Calculated properties

compound  symmetry  system  lab value  theory  remark  result
fluorite-type Al2Pt  -  -  volume 17.20 Å³/atom (diffraction)  PET-OMat-S (machine-learned potential)  -  cell volume per atom 17.6 Å³ per atom
SnGeSb4Te8  Cm  -  -  r2SCAN+rVV10  doubtful: the gap is so narrow that the bands may be crossed or inverted  calculated Eg 0.06 eV
copper indium phosphorus selenide  -  two-dimensional crystal  -  HSE  -  IP 5.74 eV
ScSb3Se3Te3  Cm  pressurized to 1 GPa  -  LDA  -  calculated Eg 0.49 eV
RbVCrO6  Imma  at 6 GPa  -  r2SCAN+rVV10  -  cell volume per atom 12.3 Å³ per atom
Pt3PdGeSi3  Pm  -1.2% uniaxial strain along [010]  -  GGA-PBEsol  -  cell length a 5.641 angstrom; unit cell dimension b 3.549 angstrom; cell parameter along the c axis 6.046 angstrom; D_calc 11.64 g/cm³; mean NN distance 2.444 angstrom; minimum distance from Pt to its nearest neighbors 2.421 angstrom
NbVSe4  P-6m2  -  -  TPSS  doubtful: it includes the strain energy of another functional's geometry  E_f -0.79 eV/atom
NaTlGeF6  F-43m  -  -  GGA-PBE  -  cell volume per atom 16.7 Å³ per atom
AlB5N6  Cm  +2.4% biaxial strain parallel to (001)  -  GFN1-xTB (tight binding)  -  effective mass of electrons 1.62 m_e
NbW2Mo3S6Se6  P-62m  -  -  GFN1-xTB (tight binding)  -  cell volume per atom 18.0 Å³ per atom
LaFe2CoSi2  P6/mmm  -  -  GGA-PBE  -  cell volume per atom 14.7 Å³ per atom
wurtzite GaAs  P63mc  +2.4% biaxial strain in the (0001) plane, other dimensions held  -  r²SCAN  -  strain-induced change in total energy 14.31 meV per atom; mean in-plane stress σ∥ (positive = tensile) 3.967 GPa
beta-molybdenum digermanide  -  -  -  GGA-PBEsol  -  DOS within ~0.2 eV of EF 0.236 states/eV per atom; Fermi velocity averaged over the Fermi surface 3.976 10⁵ m/s
PtPdSn8  C222  -  -  SCAN  doubtful: it includes the strain energy of another functional's geometry  E_f -0.25 eV/atom
Ba2ZrTiO6  Amm2  -1% axial strain in the [100] direction  -  rigid-ion Morse (force field)  doubtful  cell volume per atom 13.8 Å³ per atom
ScYO3  R-3c  -  -  LDA  -  cell volume per atom 13.4 Å³ per atom
Ba4PbSn5O15  P4/mmm  +6.75% [100]/[001] shear strain  -  LDA  doubtful  hole conductivity effective mass (directional harmonic mean) 0.988 m_e
BaSrIrO4  I4mm  -  -  SevenNet-l3i5 (machine-learned potential)  -  Hill shear modulus 49.86 GPa; Young's modulus E in the Hill approximation 130.3 GPa; C11 209.6 GPa; C12 65.04 GPa; C13 67.49 GPa; C33 195.7 GPa
Sb4N3F3  C2/m  pressurized to 12 GPa  -  GGA-PBEsol  -  maximum distance from N to its first-shell neighbors 2.894 angstrom; volumetric strain -14.83 %
Cd3Zn3TeS2Se3  P31m  -  -  GGA-PBE  -  effective mass of electrons 0.09 m_e
LaYAl2O6  R32  -  -  HSE  -  calculated smallest direct gap 6.285 eV
ordered Al0.5Ga0.5P  P3m1  -1% biaxial strain parallel to (0001)  -  GGA-PBE  -  lattice strain Δd/d0 of the (0001) planes 0.440 %
LiPb  Fdd2  -  -  PBE+D3(BJ)  -  DOS within ~0.4 eV of EF 0.319 states/eV per atom
indium(II) sulfide  -  two-dimensional crystal  -  HSE06@PBE  -  E_vac − E_CBM 4.35 eV
ordered HgS0.5Te0.5  P-4m2  -  -  GGA-PBE  -  cell volume per atom 31.8 Å³ per atom
MgCoO2  R-3m  pressurized to 2 GPa  -  HSE  -  net spin moment 0.75 μ_B/atom
HfVCl8  P2  -  -  LDA  doubtful: it includes the strain energy of another functional's geometry  E_f -1.66 eV/atom
HfScB2  Pmc21  -  -  GGA-PBEsol  -  DOS within ~0.2 eV of EF 0.661 states/eV per atom
Mg10GeBi  C2  -  -  SCAN  doubtful: it includes the strain energy of another functional's geometry  E_f -0.05 eV/atom
wurtzite ZnS  P63mc  -1% biaxial strain in the (0001) plane  -  PET-MAD-S 1.6 (machine-learned potential)  -  lowest zone-center optical phonon frequency (negative if imaginary) 68.95 cm^-1
4H-germanium  -  -4.5% biaxial strain parallel to (0001)  -  PET-OMAD-S (machine-learned potential)  -  lowest zone-center optical phonon frequency (negative if imaginary) 43.17 cm^-1
body-centered cubic elemental magnesium  -  -  -  GGA-PBEsol  -  DOS within ~0.2 eV of EF 0.424 states/eV per atom; energy relative to the R-3m phase 25.23 meV per atom